First-principles data

| compound | symmetry | method | remark | result | measured |
|---|---|---|---|---|---|
| Hf3Ti3Mo2WCu3 | Imm2 | PET-MAD-S 1.6 (machine-learned potential) | - | modulus of rigidity (Hill average) 56.23 GPa; VRH Young's modulus 149.3 GPa; highest Gamma-point phonon wavenumber of the calculated cell 261.2 cm-1; energy of mixing ΔE_mix (reference states: HfTiMoCu and HfTiWCu, both in space group F-43m) -3.729 meV/atom; Poisson's ratio (Hill) 0.328; aggregate compressional wave velocity VP 4.533 km/s | - |
| SnMnF6 | P-1, triclinic | PBEsol | not the ground state | mean atomic volume 15.3 Å³ per atom | SnMnF6 (R-3): volume = 14.93 Å³/atom (diffraction) |
| Cu2Pd | P-3m1, trigonal | LDA | - | formation energy -0.04 eV atom⁻¹ | - |
| Pt2TaMg | Pmm2, orthorhombic | r²SCAN | - | electronic density of states near the Fermi level (within about 0.2 eV) 0.513 states/eV per atom; average band velocity magnitude at EF 5.500 10⁵ m/s; orientationally averaged unscreened plasma frequency 5.458 eV; direction-averaged ρλ 10.12 10⁻¹⁶ Ω m² | - |